DFT results

r2SCAN+rVV10 run on ordered OsOBr0.5Cl1.5 (C2) finished: volume = 19.0 Å³ per atom
HSE06+D3(BJ) run on Zr2Br5Cl (Amm2) finished: volume = 28.9 Å³ per atom
HSE06 hybrid DFT run on Ca3HfMn2O9 (P-3m1) finished: volume = 11.3 Å³ per atom
DFT (PBEsol) run on parawollastonite-type CdO3Si, -1% strain applied along the [010] axis finished: volume = 12.7 Å³ per atom; vs measured: unstrained CdO3Si (P21/c): volume 12.62 Å³/atom (293 K, diffraction)
r2SCAN meta-GGA run on As2BiY3 (P-3m1), P-3m1 configuration, 17% heteroatomic pairs finished: volume = 26.8 Å³ per atom
PET-OMAD-S (machine-learned potential) run on ordered Cs0.5Rb1.5ZnSn (Pm) finished: volume = 39.2 Å³ per atom
EAM (force field) run on Ag3Al6Au5 (Amm2) finished: volume = 17.4 Å³ per atom
r2SCAN-L run on CuMo2Nb3 (P4/mmm) finished: volume = 16.3 Å³ per atom
DFT (PBEsol) run on AuBaCdGe2 (I-4m2) finished: volume = 22.8 Å³ per atom
DFT (PBEsol) run on CeFeGe2 (Cmcm) finished: volume = 17.7 Å³ per atom
r2SCAN meta-GGA run on CaAgSb (P-6m2) finished: volume = 26.1 Å³ per atom; vs measured: CaAgSb (Pnma): volume 24.75 Å³/atom (diffraction)
HSE06+D3 run on ordered In0.375Ga0.625Se0.625S0.375 (P3m1), under 2 GPa pressure finished: volume = 24.0 Å³ per atom
PET-OMat-S (machine-learned potential) run on Sr2AgZn2Sb3 (P63/mmc), at 0.5 GPa finished: volume = 28.3 Å³ per atom
DFT (PBEsol) run on BIn2NSc6 (P4/mmm) finished: volume = 18.5 Å³ per atom
TM run on Mg2Pd5Ag3Au2 (Cm), at 2.5 GPa finished: volume = 15.5 Å³ per atom
DFT-LDA run on CaIn4Nb2 (I4/mmm) finished: volume = 21.0 Å³ per atom
CHGNet 0.3.0 (machine-learned potential) run on Ir7Nb5 (Pmm2), +2.4% strain applied along the [010] axis finished: volume = 16.2 Å³ per atom
DFT (PBEsol) run on AlAu8Zn2 (C2/m) finished: volume = 16.2 Å³ per atom
DFT (PBEsol) run on ordered Cd0.25Hg0.75S0.5Te0.5 (R3m) finished: volume = 29.8 Å³ per atom
SevenNet-0 (machine-learned potential) run on Ga2NbV2 (P4/mbm), -1.6% strain applied along the [110] axis (remark: doubtful: it relaxed to a cell whose proportions differ from the given one's by over 8%) finished: volume = 15.2 Å³ per atom
r2SCAN meta-GGA run on ordered Ta0.25Nb0.75Ni2Cu (Fmm2), under 10 GPa pressure finished: volume = 11.9 Å³ per atom
PET-OMat-S (machine-learned potential) run on O8SnTa3 (P2) finished: volume = 13.0 Å³ per atom
PET-OMat-S (machine-learned potential) run on ordered Cs2AgAs0.5Sb0.5 (Amm2) finished: volume = 41.4 Å³ per atom
SevenNet-0 (machine-learned potential) run on ordered Hf0.5Zr0.5Ga (C2), (100) biaxial strain, ε = -1.5% finished: volume = 18.9 Å³ per atom